First-principles data

- C16H12N2O8PtS4 in #2, external pressure of 8 GPa: HSE06+D3(BJ) calculated band-gap energy 1.8 eV
- C2 N2 in #61, ε_biax = -2% in the (001) plane: LDA calculated band-gap energy 4.8 eV
- Ca1 O8 Sb2 Sn1 in #12: vdW-DF-cx V/N 13 Å³/atom
- C2H8N2 in #14, external pressure of 2 GPa: HSE06+D3 calculated Eg (direct) 6.039 eV
- Ge1 Hg1 Li2 S2 Se2 in #42: BEEF-vdW formation energy -0.7 eV per atom
- In3AlGaP2As3 in Pm, -0.8% uniaxial strain along [001]: PBEsol (remark: doubtful: the gap is so narrow that the bands may be inverted) electron band mass 0.04 m_0
- Al2 Ti5 W1 in #115: HSEsol magnetic moment 0.6 μ_B/atom
- H1 Na1 Te1 in #129: LDA (VWN) calculated band-gap energy 1.8 eV
- Cu2 S3 Si1 Te1 Zn1 in #9: HSE06 calculated band-gap energy 1.1 eV
- NaNbS2 in P-6m2: WC V/N 18 Å³/atom [measured: NaNbS2 (P63/mmc): volume = 17.81 Å³/atom (diffraction)]
- C1 O2 in #136: vdW-DF-cx (remark: doubtful) hole effective mass (harmonic mean over directions) 3.166 m_0
- Br6 C1 Ga4 O1 in #160, external pressure of 1 GPa: vdW-DF3-opt2 calculated band-gap energy 1.8 eV
- Cr1 O6 Sr2 Ta1 in #124: GW (G0W0 from r2SCAN) (remark: not the ground state) calculated band-gap energy 2.6 eV
- Au2 Ba4 O1 in #11: MACE-MPA-0 (machine-learned potential) lowest optical-branch frequency at the BZ center (negative for an imaginary mode) 10.17 cm^-1
- Cs1 Pb1 Sb1 in #186: vdW-DF-C09 Debye temperature from elastic constants 131.0 K
- Bi1 Cs1 S2 in #160: PBEsol lowest optical-branch frequency at the BZ center (negative for an imaginary mode) 42.59 cm^-1, relative permittivity εr (electronic contribution, averaged over directions) 7.913, static refractive index n(0) averaged over directions 2.813